[PBEsol] orthorhombic CdSe [Pmmn]: volume per atom = 30.8 A^3/atom; vs measured: CdSe (P63mc): volume = 28.05 Å³/atom (diffraction)
[PET-OMAD-S (machine-learned potential)] tetragonal RuPt8 [I4/mmm]: volume per atom = 14.8 A^3/atom
[PBEsol] HfN [P63/mmc]: volume per atom = 11.4 A^3/atom; vs measured: HfN (Fm-3m): volume = 11.53 Å³/atom (diffraction)
[MACE-MPA-0 (machine-learned potential)] Ag7AuGa2Sb [Cm]: volume per atom = 18.5 A^3/atom
[HSE06] orthorhombic Zn2SnO4 [Cmmm]: volume per atom = 11.8 A^3/atom
[r2SCAN] monoclinic ordered Ga2Se1.5S0.5Te [Cm]: volume per atom = 28.3 A^3/atom
[r2SCAN] monoclinic ordered Al0.375Ga0.625P0.25Sb0.75 [Pm]: volume per atom = 26.8 A^3/atom
[PET-OMat-S (machine-learned potential)] Co2ZnB [P21/m]: volume per atom = 10.1 A^3/atom
[r2SCAN] rhombohedral ordered Ga0.8Al0.2P [R3m]: volume per atom = 20.3 A^3/atom
[r2SCAN] monoclinic CdPbHg6Se8 [Pm]: volume per atom = 30.7 A^3/atom
[PBEsol] tetragonal CaZrO3 [I4/mcm]: volume per atom = 13.0 A^3/atom; vs measured: CaZrO3 (Pm-3m): volume = 12.99 Å³/atom (diffraction)
[PBEsol] monoclinic B8P2As2Bi3Sb [Pm]: volume per atom = 16.0 A^3/atom
[PET-OMAD-S (machine-learned potential)] Mg3Y3Au2Cu [P-62m]: volume per atom = 21.6 A^3/atom
[PBEsol] Sr7CaMg2Zn6 [Fmm2]: volume per atom = 29.0 A^3/atom
[SevenNet-0 (machine-learned potential)] monoclinic LaSbO4 [C2/c]: volume per atom = 14.3 A^3/atom
[r2SCAN] scheelite-type YVO4 [I4_1/a]: volume per atom = 11.8 A^3/atom; vs measured: YVO4 (I41/amd): volume = 13.28 Å³/atom (diffraction)